Computed values

Formula  Symmetry  System  lab value  Theory  Atomic volume [A^3/atom]
Nb2AsP  Pc  +1.5% uniaxial strain along [001]  -  MACE-MPA-0 (machine-learned potential)  16.6
ordered GaTe₀.₂₅Se₀.₇₅  P3m1, #156  -0.75% uniaxial strain along [1-100]  -  PBE+D3(BJ)  25.8
MoTaN₂  C2/m, #12  -1.6% uniaxial strain along [010]  -  DFT-PBE  10.4
Hf₃N₂O₃  Cmcm, #63  -0.75% uniaxial strain along [100]  -  DFT-r2SCAN  13.9
NiCoGeSi  Pmn2₁, #31  -2.4% biaxial strain in the (001) plane  -  DFT (LDA)  11.6
Ga₂InScO₆  R3, #146  -  -  revPBE  11.6
Sn₂Cu₃Ag₃  Pm, #6  -1.6% uniaxial strain along [001]  -  DFT-PBEsol  16.1
SnTi₂Ba₃O₉  P4/mmm, #123  at 4 GPa  -  MACE-MPA-0 (machine-learned potential)  13.3
Fe₂LaP₂  I4/mmm, #139  -1.6% biaxial strain in the (001) plane  -  DFT-PBE  15.7
AlPr₃C  Pm-3m, #221  -  -  PBE+U  26.7
Zn₂Mg₅O₇  C2/m, #12  -  -  rigid-ion Morse (force field)  9.4
YSc2BN4  I4/mmm  -  -  DFT-r2SCAN  11.6
ZnMgSeTe  Pmm2, #25  +1% biaxial strain in the (001) plane  -  PET-OMat-S (machine-learned potential)  28.8
α-SnO  P4/nmm  -  volume 18.13 Å³/atom (296 K, diffraction)  rev-vdW-DF2  17.9
paraelectric LiNbO3  R-3c  -3% biaxial strain in the (11-20) plane  unstrained LiNbO3 (R-3c): volume 10.29 Å³/atom (diffraction)  DFT-PBE  10.4
SnHf₂GeO₈  Cmmm, #65  -1.5% biaxial strain in the (010) plane  -  DFT-r2SCAN  11.3